First-principles data

According to DFT (PBE), Au2In [#38] (biaxial ε_∥ = +3%, (001) plane) has a lattice parameter a of 4.528 Å, a cell parameter along the b axis of 3.447 Å, a unit-cell edge length c of 15.49 Å, a volumetric mass density of 13.97 g/cm3, a mean nearest-neighbor separation of 2.899 Å and a shortest bond length from Au to its first coordination sphere of 2.853 Å.
At the GFN1-xTB (tight binding) level, CuPt-ordered GaAlAs2 [R3m] (-3% uniaxial strain along [0001]) (remark: without LO-TO splitting) shows a maximum zone-center phonon frequency (no LO-TO splitting) of 338 1/cm.
At the DFT (PBEsol) level, Ag2CuSn [P21/m] (+3% biaxial strain in the (001) plane, other dimensions held) shows a N(E) within ~0.2 eV of E_F of 0.266 states/eV per atom, a strain energy per atom of 19.31 meV/atom and a mean in-plane normal stress in the tension-positive convention of 5.665 GPa.
At the DFT (PBE) level, RuMoN2 [#187] (with the lattice vectors of TiMoN2) shows a N(E) within ~0.2 eV of E_F of 0.810 states/eV per atom and a ⟨v_F⟩ of 3.260 10⁵ m/s.
According to r2SCAN meta-GGA, Mg5ZnS6 [#12] (uniaxial [100] strain of -2%) (remark: doubtful) has a harmonic mean of the directional hole effective masses of 0.576 m0.
According to PET-OMat-S (machine-learned potential), lead palladium oxide [#74] has an average volume per atom of 15.8 Å^3/atom. In experiments on it, the volume is 15.05 Å³/atom (diffraction).
At the DFT (PBEsol) level, GaAl2N3 [#164] (biaxial ε_∥ = +1.2%, (10-10) plane) shows a static ε_r of 28.7.
According to DFT (PBEsol), Ba2MnMoO6 [Fm-3m] (+4.5% biaxial strain in the (001) plane) has a magnetic moment of 0.41 μB per atom.
At the DFT-LDA level, TiSiC2 [#156] (biaxial ε_∥ = +1%, (0001) plane) shows a harmonic mean of the directional hole effective masses of 1.435 m0, a strain energy per atom of 2.744 meV/atom and a mean in-plane normal stress in the tension-positive convention of 3.754 GPa.
At the r2SCAN meta-GGA level, ordered In0.75Ga0.25Sb0.25P0.75 [#160] (-1.5% biaxial (0001) strain at constant perpendicular cell length) shows a lowest optical phonon frequency at Γ (imaginary shown as negative) of 56.19 1/cm.
At the AM05 level, Mn2Fe2PdNi3 [#47] (uniaxial [010] strain of -1.5%) shows a N(E) within ~0.2 eV of E_F of 1.120 states/eV per atom, a spin polarisation of the electronic states near the Fermi level of -41.82 % and a maximum spin magnetic moment on a single atom of 3.202 μB.
At the DFT (PBEsol) level, Li2CdGeO4 [#12] shows a heat of formation of -1.71 eV atom⁻¹.
According to PET-MAD-S 1.6 (machine-learned potential), SrSnNCl [#160] has a lowest optical phonon frequency at Γ (imaginary shown as negative) of 65.13 1/cm.
At the DFT (PBEsol) level, ordered Cd0.5Hg0.5S [#156] (+2% [0001] uniaxial strain, lateral dimensions fixed) (remark: without LO-TO splitting) shows a maximum zone-center phonon frequency (no LO-TO splitting) of 282 1/cm.
At the DFT (PBE) level, cinnabar-type cadmium telluride (biaxial ε_∥ = -1.5%, (0001) plane) shows a strain perpendicular to the (0001) plane of 1.466 %.
According to rev-vdW-DF2, Ru2Br3I3 [Amm2] (+2.4% biaxial strain in the (100) plane) has a N(E) within ~0.2 eV of E_F of 0.783 states/eV per atom.
At the rSCAN level, Pd3Ni3GeSi2 [P-6] shows an average volume per atom of 12.8 Å^3/atom.
At the DFT (PBEsol) level, GeAs2S2Te2 [#119] (with the lattice vectors of GeSb2S2Te2) shows a N(E) within ~0.2 eV of E_F of 0.380 states/eV per atom.
At the PET-OMAD-S (machine-learned potential) level, Zn2HgSeTe2 [I-4m2] shows a K_0 of 50 GPa.
At the DFT (PBEsol) level, HfWO5 [#31] (uniaxial [100] strain of -1%) shows a lattice parameter a of 3.796 Å, a cell parameter along the b axis of 3.905 Å, a unit-cell edge length c of 13.28 Å, a volumetric mass density of 7.463 g/cm3, a mean nearest-neighbor separation of 1.892 Å and a shortest bond length from W to its first coordination sphere of 1.781 Å.
At the PW91 level, PtNi6 [C2/m] (no spin) (remark: doubtful: it includes the strain energy of another functional's geometry) shows a relative energy E_rel (FM-initialized state taken as zero) of 51.93 meV per Ni atom.
According to PBE+U, CdFeOS [R3m] has a magnetic moment of 0.99 μB per atom.
At the SevenNet-0 (machine-learned potential) level, CoRhNiAl3 [#156] shows a heat of formation of -0.79 eV atom⁻¹.
According to WC, NiCuSn [P3m1] (remark: doubtful: it includes the strain energy of another functional's geometry) has a heat of formation of 0.10 eV atom⁻¹.
According to DFT (PBE), CoAgCu [#156] has a lattice parameter a of 2.684 Å, a unit-cell edge length c of 6.591 Å, a volumetric mass density of 9.303 g/cm3 and a mean nearest-neighbor separation of 2.577 Å.
At the PET-OMat-S (machine-learned potential) level, In4Te2SeS [Fmm2] (+2% biaxial strain in the (010) plane) shows a strain energy per atom of 3.821 meV/atom and a mean in-plane normal stress in the tension-positive convention of 0.957 GPa.
At the PET-OMAD-S (machine-learned potential) level, titanium monosilicide [#65] shows a K_0 of 134 GPa.
According to DFT-LDA, stannite Cu2CdGeSe4 [I-42m] (-3.6% biaxial strain in the (001) plane, other dimensions held) has a strain energy per atom of 31.07 meV/atom and a mean in-plane normal stress in the tension-positive convention of -6.745 GPa.
At the PBE+D3 level, rock-salt cadmium(II) oxide shows a G_Hill of 44.10 GPa, a polycrystalline Young's modulus (Hill) of 118.4 GPa, an elastic tensor component C11 of 184.3 GPa, an elastic tensor component C12 of 95.35 GPa, an elastic tensor component C44 of 43.84 GPa and a Poisson's ratio from the Hill-averaged bulk and shear moduli of 0.342.
At the DFT (PBEsol) level, BaHfSb2 [#139] shows a volumetric mass density of 7.562 g/cm3, a mean nearest-neighbor separation of 3.116 Å, a lattice parameter a of 4.418 Å, a unit-cell edge length c of 25.17 Å and a mean bond length between the Hf site and its 4 nearest neighbours of 2.906 Å.
At the PW91 level, Fe3GaB [#221] (spins antiparallel between neighbouring (111) planes) shows a N(E) within ~0.4 eV of E_F of 0.937 states/eV per atom, a maximum spin magnetic moment on a single atom of 1.797 μB and an energy difference E − E(FM start) of 40.51 meV per Fe atom.
At the PBE+D3(BJ) level, α-CsCl [Pm-3m] (remark: without LO-TO splitting) shows a maximum zone-center phonon frequency (no LO-TO splitting) of 90 1/cm. When CsCl (Pm-3m) is measured, the highest zone-centre phonon is 101 cm⁻¹ (film, far-infrared transmission).